First-principles data

With PBE+U, we obtain for a sheet of CdNi2Br6 (+2% uniaxial strain in its plane, at right angles to a shortest lattice vector) an electron affinity of 4.4 eV.
With PET-OMAD-S (machine-learned potential), we obtain for ordered Ti0.75Zr0.25Si (Pmmm) a shear modulus (Hill average) of 41.19 GPa and a Young's modulus (Hill average) of 111.5 GPa.
With r2SCAN+rVV10, we obtain for PtAgRh3 (R3m) a density of states within about 0.2 eV of the Fermi level of 1.433 states/eV per atom.
Experiment gives Si (Fd-3m) at ambient pressure a smallest direct gap of 3.4 eV (300 K). With GGA-PBE, we obtain for diamond cubic Si (under 1.5 GPa) a calculated smallest direct gap of 2.571 eV.
Calculations on ordered WSe0.5Te1.5 (P3m1) with rVV10 (remark: without LO-TO splitting) yield a highest zone-center phonon frequency of 258 cm-1.
With GGA-PBEsol, we obtain for HfVN2 (P4/mmm) a density of states within about 0.2 eV of the Fermi level of 0.720 states/eV per atom and a mean Fermi velocity of 4.056 10⁵ m/s.
Calculations on TaNbO5 (Pm) (+2% biaxial strain in the (010) plane, other dimensions held) with GGA-PBE (remark: doubtful) yield a mean electron effective mass of 0.79 m_e.
With GGA-PBE, we obtain for α-Co2Si (alternating spin-up and spin-down (010) planes) a density of states within about 0.4 eV of the Fermi level of 1.039 states/eV per atom, a largest spin moment on one atom of 0.000 μB and an energy relative to the ferromagnetic start of 5.01 meV per Co atom.
With AM05, we obtain for TiCoNiSi6 (P3m1) a formation energy of -0.5 eV/atom.
Experiment gives unstrained CuAlCr4S8 (F-43m) an ordered moment of 2.2 μB (for Cr, 2 K, powder neutron diffraction). Calculations on CuAlCr4S8 (F-43m) (+1.5% biaxial strain in the (001) plane, other dimensions held) with r²SCAN yield a largest spin moment on one atom of 2.789 μB.
As measured, CdSe (F-43m) has a = 6.077 Å (zinc blende) and a density of 5.66 g/cm³ (zinc blende). Calculations on zinc-blende CdSe with r²SCAN yield a lattice constant a of 6.126 Å, a density of 5.530 g/cm³ and a mean distance to the nearest neighbour of 2.653 Å.
With r²SCAN, we obtain for Nb2CSi (Pmmn) a lattice constant a of 3.129 Å, a lattice constant b of 4.806 Å, a lattice constant c of 7.574 Å, a density of 6.587 g/cm³, a mean distance to the nearest neighbour of 2.247 Å and a shortest distance from C to its first shell of neighbours of 2.122 Å.
With GW (G0W0 from LDA), we obtain for AlB2P2Sb (P3m1) a calculated smallest direct gap of 1.089 eV.
In experiments on LaAlO3 (R-3c), the band gap is 5.6 eV (single crystal, optical measurement). With PBE0@PBE, we obtain for LaAlO3 (I4/mcm) a calculated band gap of 5.9 eV.
With optB88-vdW, we obtain for an ultrathin sheet of WSe2 an ionization energy of 5.3 eV.
As measured, GaAs (F-43m) has a shear modulus of 46.6 GPa, a Young's modulus of 116 GPa, a C11 of 118.1 GPa, a C12 of 56.6 GPa (298 K) and a C44 of 59.6 GPa (zincblende). With GGA-PBEsol, we obtain for zinc-blende GaAs (F-43m) a shear modulus (Hill average) of 43.23 GPa, a Young's modulus (Hill average) of 107.4 GPa, an elastic constant C11 of 109.7 GPa, an elastic constant C12 of 49.55 GPa and an elastic constant C44 of 55.15 GPa.
Calculations on AuInSe2 (P3m1) with GGA-PBE (remark: doubtful) yield a mean Fermi velocity of 3.762 10⁵ m/s.
With GGA-PBEsol, we obtain for fluorite-type CoSi2 (Fm-3m) (remark: without LO-TO splitting) a highest zone-center phonon frequency of 345 cm-1.
Calculations on La3In (P63/mmc) (-3.6% biaxial strain in the (10-10) plane) with vdW-DF yield a density of states within about 0.2 eV of the Fermi level of 1.409 states/eV per atom, an energy relative to the unstrained cell of 13.86 meV/atom and a mean in-plane stress, positive in tension of -1.928 GPa.
Calculations on NiSi (Pmmn) with rev-vdW-DF2 (remark: doubtful: it relaxed to a cell whose proportions differ from the given one's by over 8%) yield a density of states within about 0.2 eV of the Fermi level of 0.296 states/eV per atom and a mean Fermi velocity of 5.684 10⁵ m/s.
With GGA-PBEsol, we obtain for VWN2 (Imm2) (+2% (010) biaxial strain) a calculated band gap of 0.0 eV.
With HSE, we obtain for Sc2Ge2O5 (P-3m1) a calculated band gap of 1.7 eV.
Experimentally, unstrained HfSiO4 (I41/amd) has a volume of 10.73 Å³/atom (diffraction). Calculations on HfSiO4 (P-6m2) (-3% biaxial strain in the (0001) plane) with PET-OMAD-S (machine-learned potential) yield a volume of 22 Å³/atom.
Calculations on YLuSi2O7 (C2) (+1.6% strain applied along the [001] axis) with TPSS yield a mean electron effective mass of 0.47 m_e.
Calculations on WPtS4 (R3m) with PBE+D3(BJ) yield a density of states within about 0.2 eV of the Fermi level of 0.476 states/eV per atom.
With GGA-PBEsol, we obtain for HfRe2 (P6_3/mmc) ((0001) plane strained biaxially by +1.5%, remaining dimensions unchanged) a mean distance to the nearest neighbour of 2.742 Å, a shortest distance from Re to its first shell of neighbours of 2.565 Å and a longest distance from Re to its first shell of neighbours of 2.737 Å.
Experiment gives LiNbO3 (R3c) an optical gap of 3.78 eV. Calculations on ferroelectric LiNbO3 (R3c) with AM05 yield a calculated band gap of 3.5 eV.
Calculations on cubic SrHfO3 with LAK yield a lowest optical phonon at the zone centre (negative if imaginary) of 45.68 cm⁻¹.
With SevenNet-l3i5+D3(BJ) (machine-learned potential), we obtain for TiSi3O8 (C2) a volume of 17 Å³/atom.
With HSE, we obtain for ordered Ge2.5Sn0.5N4 (Pm) (+1% (100) biaxial strain) a calculated band gap of 2.6 eV.
Calculations on Si3H (P-3m1) (+1% (0001) biaxial strain) with GGA-PBE yield a calculated band gap of 0.9 eV.
Calculations on ordered In0.5Sc0.5N (P3m1) (uniaxial ε_[1-100] = +2%, ε_⊥ = 0) with GGA-PBEsol yield a mean electron effective mass of 0.19 m_e.